Task: estimate the SevenNet-0 (machine-learned potential) result for NaAgH₂F₄ [No. 12].
Answer: volume 13 Å3/atom

Q: What does PET-OMat-S (machine-learned potential) give for In2PSb [P3m1]?
A: The volume is 31 Å3/atom.

Q: What does PBE+D3(BJ) give for Ta2W2SSe7 [Pm]?
A: The volume is 20 Å3/atom.

Q: What does DFT-PBE give for stolzite (PbWO₄)?
A: The volume is 16 Å3/atom.
Experiment gives it a volume of 14.91 Å³/atom (1 K, diffraction).

Q: What does SevenNet-0 (machine-learned potential) give for ordered Mg₀.₂Zn₀.₆Cd₀.₂O [No. 8]?
A: The volume is 13 Å3/atom.

Q: What does DFT-PBEsol give for TiWRh₂ [No. 123]?
A: The volume is 14 Å3/atom.

Q: What does DFT-PBE give for ordered Mg₀.₅Cd₀.₅S₀.₅Te₀.₅ [No. 156]?
A: The volume is 30 Å3/atom.

Q: What does PET-OMAD-S (machine-learned potential) give for ordered Ga₀.₄Al₀.₆As₀.₄Sb₀.₄P₀.₂ [No. 8]?
A: The volume is 25 Å3/atom.

Task: estimate the rVV10 result for ordered Sn₀.₇₅Ge₀.₂₅O [No. 107].
Answer: volume 18 Å3/atom

Task: estimate the MACE-MPA-0 (machine-learned potential) result for L12 Pt₃Zn [No. 221].
Answer: volume 15 Å3/atom
In experiments on Pt3Zn (Pm-3m), the volume is 14.75 Å³/atom (diffraction).

Task: estimate the PET-OMAD-S+D3(BJ) (machine-learned potential) result for TeSeO6 [C2].
Answer: volume 13 Å3/atom

Q: What does DFT (r2SCAN) give for Sc3InN4 [I4/mmm]?
A: The volume is 12 Å3/atom.

Task: estimate the PET-MAD-S 1.6 (machine-learned potential) result for TiTaAgAl₃ [No. 38].
Answer: volume 16 Å3/atom

Q: What does DFT-PBE give for diamond-cubic Ge [Fd-3m]?
A: The volume is 24 Å3/atom.
Experiment gives it a volume of 22.64 Å³/atom (298 K, diffraction).

Task: estimate the DFT-PBEsol result for Pd6Si2Ge [P-6].
Answer: volume 14 Å3/atom

Task: estimate the GFN1-xTB (tight binding) result for ordered In₀.₅Ga₀.₅N [No. 8].
Answer: volume 15 Å3/atom

Q: What does BLYP give for Cu2InAlO4 [P-3m1]?
A: The volume is 13 Å3/atom.

Q: What does MACE-MPA-0 (machine-learned potential) give for K3B2Ta3O12 [P-62m]?
A: The volume is 14 Å3/atom.
Measurements on it find a volume of 13.02 Å³/atom (diffraction).

Q: What does MACE-MPA-0 (machine-learned potential) give for Al2NAs [P3m1]?
A: The volume is 16 Å3/atom.

Q: What does DFT (LDA) give for Ni2Cu3Au3 [P2/m]?
A: The volume is 13 Å3/atom.

Task: estimate the DFT (r2SCAN) result for Al₄N₂SbP [No. 6].
Answer: volume 16 Å3/atom

Q: What does DFT-PBE give for cubic SnP?
A: The volume is 22 Å3/atom.

Q: What does DFT-PBE give for M'-YTaO₄?
A: The volume is 13 Å3/atom.
Measurements on it find a volume of 12.25 Å³/atom (diffraction).

Task: estimate the DFT-PBEsol result for NbGeCSi [No. 156].
Answer: volume 16 Å3/atom

Task: estimate the MACE-MPA-0 (machine-learned potential) result for CoB [No. 62].
Answer: volume 8 Å3/atom
When it is measured, the volume is 7.86 Å³/atom (diffraction).

Q: What does PET-MAD-S 1.6+D3(BJ) (machine-learned potential) give for Hf₂ZrSe₆ [No. 12]?
A: The volume is 25 Å3/atom.

Task: estimate the DFT-PBEsol result for ordered Sc₀.₇₅Al₀.₂₅N [No. 215].
Answer: volume 13 Å3/atom

Task: estimate the DFT-PBEsol result for TaNbC2 [P4/mmm].
Answer: volume 11 Å3/atom

Q: What does rigid-ion Morse (force field) give for CoSnO₃ [No. 155]?
A: The volume is 11 Å3/atom.

Task: estimate the DFT-PBE result for MoReS2Te2 [Imm2].
Answer: volume 22 Å3/atom

Q: What does DFT-PBEsol give for ZrCuSiP [P4/nmm]?
A: The volume is 15 Å3/atom.

Task: estimate the DFT-PBE result for In₄GaAlAs₂P₄ [No. 8].
Answer: volume 25 Å3/atom